At the DFT-LDA level, Ag5AuSn2 (space group Amm2) shows a density of states within about 0.2 eV of the Fermi level of 0.270 states/eV per atom.

At the DFT-LDA level, Ti₄AlSi₃ (space group Pm) ((010)-plane biaxial strain: -2.4%, cell clamped out of plane) shows a density of states within about 0.2 eV of the Fermi level of 0.507 states/eV per atom.

According to DFT (PBE), Ag₂PdSn (space group Pm) (-1% [001] uniaxial strain) has a density of states within about 0.2 eV of the Fermi level of 0.386 states/eV per atom, an energy relative to the unstrained cell of 0.487 meV/atom and a uniaxial stress, positive in tension of -0.806 GPa.

According to DFT-LDA, a sheet of W2VS5Se has a density of states within about 0.2 eV of the Fermi level of 0.428 states/eV per atom and a largest spin moment on one atom of 0.001 μB.

According to DFT (PBEsol), La₂CoO₄ (space group I4/mmm) has a density of states within about 0.2 eV of the Fermi level of 0.378 states/eV per atom, a spin polarisation near the Fermi level of -66.89 %, a shear modulus (Hill average) of 67.49 GPa, a Young's modulus (Hill average) of 178.5 GPa, an elastic constant C11 of 270.7 GPa and an elastic constant C12 of 113.0 GPa.

At the DFT (PBE) level, Pt3Hg3In2 (space group Pm) shows a density of states within about 0.2 eV of the Fermi level of 0.417 states/eV per atom.

According to DFT (r2SCAN), RuFe₂Ni (space group P4/mmm) (+3% strain along the [001] axis, no transverse cell relaxation) has a density of states within about 0.2 eV of the Fermi level of 1.035 states/eV per atom, a mean Fermi velocity of 2.392 10⁵ m/s, a spin polarisation near the Fermi level of -36.22 % and a largest spin moment on one atom of 3.145 μB.

According to DFT (PBE), Ni₂BiBr (space group P6̄m2) (pressure: 10 GPa) has a density of states within about 0.2 eV of the Fermi level of 0.383 states/eV per atom and a mean Fermi velocity of 5.171 10⁵ m/s.

At the BLYP level, TiSi2TaC4 (space group P3m1) shows a density of states within about 0.2 eV of the Fermi level of 0.297 states/eV per atom.

At the DFT (r2SCAN) level, Ni₂GeSi (space group P2₁/m) (same cell size and shape as Pt₂GeSi) shows a density of states within about 0.2 eV of the Fermi level of 0.374 states/eV per atom.

At the LAK level, ThBi2 (space group P4/nmm) (remark: doubtful) shows a density of states within about 0.2 eV of the Fermi level of 0.384 states/eV per atom.

According to revPBE, WMoGeSi₃ (space group Cm) (+1% equibiaxial strain in (001)) has a density of states within about 0.2 eV of the Fermi level of 0.112 states/eV per atom.

At the DFT (PBEsol) level, a nanosheet of W₂ReS₅Se shows a density of states within about 0.2 eV of the Fermi level of 0.494 states/eV per atom, a spin polarisation near the Fermi level of 16.27 % and a largest spin moment on one atom of 0.291 μB.

At the DFT (PBE) level, Ni3Al4 (space group Cm) shows a density of states within about 0.2 eV of the Fermi level of 0.354 states/eV per atom.

At the DFT (PBEsol) level, CoPt₂NiSi₂ (space group R3m) (pressure: 20 GPa) shows a density of states within about 0.2 eV of the Fermi level of 0.298 states/eV per atom.

At the DFT (PBEsol) level, Cu2AsCl (space group P3m1) (+2% biaxial strain in the (0001) plane) shows a density of states within about 0.2 eV of the Fermi level of 0.412 states/eV per atom, a mean Fermi velocity of 4.670 10⁵ m/s, an energy relative to the unstrained cell of 3.238 meV/atom and a mean in-plane stress, positive in tension of 1.655 GPa.

According to DFT (PBEsol), W₃Mo₅ (space group C2) ((001)-plane biaxial strain: +2.4%, cell clamped out of plane) has a density of states within about 0.2 eV of the Fermi level of 0.582 states/eV per atom and a mean in-plane stress, positive in tension of 14.54 GPa.

According to DFT (PBE), D022 NbAl3 (space group I4/mmm) (at 6 GPa) has a density of states within about 0.2 eV of the Fermi level of 0.129 states/eV per atom, a Drude plasma energy (mean over directions) of 1.671 eV, a Drude plasma energy (in the basal plane) of 1.638 eV, a Drude plasma energy (along c) of 1.734 eV, a resistivity times mean free path, ρλ (mean over directions) of 74.86 10⁻¹⁶ Ω m² and a resistivity times mean free path, ρλ (in the basal plane) of 77.91 10⁻¹⁶ Ω m².

At the DFT (PBEsol) level, L12 Pd3Fe (space group Pm-3m) shows a density of states within about 0.2 eV of the Fermi level of 0.883 states/eV per atom, a mean Fermi velocity of 2.759 10⁵ m/s, a spin polarisation near the Fermi level of -49.19 % and a largest spin moment on one atom of 3.333 μB. In the lab, it shows an ordered moment of 2.73 μB (ordered AuCu3 type, for Fe).

At the DFT (PBE) level, AgInOS (space group P3m1) (pressure: 1 GPa) shows a density of states within about 0.2 eV of the Fermi level of 0.419 states/eV per atom and a mean Fermi velocity of 2.759 10⁵ m/s.

At the DFT (PBE) level, D022 VNi₃ (space group I4/mmm) shows a density of states within about 0.2 eV of the Fermi level of 0.671 states/eV per atom and a mean Fermi velocity of 2.728 10⁵ m/s.

According to DFT-LDA, ScCu₂ (space group I4/mmm) has a density of states within about 0.2 eV of the Fermi level of 0.393 states/eV per atom and a mean Fermi velocity of 4.973 10⁵ m/s.

At the DFT (r2SCAN) level, Ti₂V₂Si₃Pd (space group Pm) shows a density of states within about 0.2 eV of the Fermi level of 0.707 states/eV per atom.

According to DFT (PBEsol), TaCrN₂ (space group P4/mmm) (+4.5% equibiaxial strain in (001)) has a density of states within about 0.2 eV of the Fermi level of 0.443 states/eV per atom, a mean Fermi velocity of 6.257 10⁵ m/s, a spin polarisation near the Fermi level of 11.62 %, a largest spin moment on one atom of 2.571 μB, an energy relative to the unstrained cell of 69.44 meV/atom and a mean in-plane stress, positive in tension of 22.68 GPa.

At the DFT-LDA level, gamma'-MoC (space group P63/mmc) (on the lattice of MoN) shows a density of states within about 0.2 eV of the Fermi level of 0.308 states/eV per atom.

According to DFT-LDA, CdSiAs2 (space group P3m1) has a density of states within about 0.2 eV of the Fermi level of 0.357 states/eV per atom and a mean Fermi velocity of 4.178 10⁵ m/s.

At the PW91 level, CoNiAs2 (space group P-3m1) (-0.8% uniaxial strain along [11-20]) shows a density of states within about 0.2 eV of the Fermi level of 0.674 states/eV per atom and a mean Fermi velocity of 4.357 10⁵ m/s.

According to rSCAN, fluorite-type LuH₂ (space group Fm3̄m) (-2% equibiaxial strain in (001)) has a density of states within about 0.2 eV of the Fermi level of 0.180 states/eV per atom and a mean Fermi velocity of 7.714 10⁵ m/s.

At the revPBE level, CoAg₂Cu (space group P2/m) (same cell size and shape as CoNi₂Cu) shows a density of states within about 0.2 eV of the Fermi level of 0.545 states/eV per atom, a mean Fermi velocity of 4.485 10⁵ m/s, a spin polarisation near the Fermi level of -45.74 % and a largest spin moment on one atom of 1.216 μB.

At the DFT-LDA level, PbTiO₂Se (space group P4/mmm) (same cell size and shape as PbTiO₂S) (remark: doubtful) shows a density of states within about 0.2 eV of the Fermi level of 0.101 states/eV per atom.

According to RPBE, Nb₂W₃C₂N₃ (space group P6̄m2) (+2% equibiaxial strain in (0001)) has a density of states within about 0.2 eV of the Fermi level of 0.268 states/eV per atom.

At the DFT (PBE) level, ZrTiGe₂ (space group P6̄m2) (input structure in space group P3m1) shows a density of states within about 0.2 eV of the Fermi level of 0.238 states/eV per atom and an energy relative to the P-6m2 structure of 0.37 meV/atom.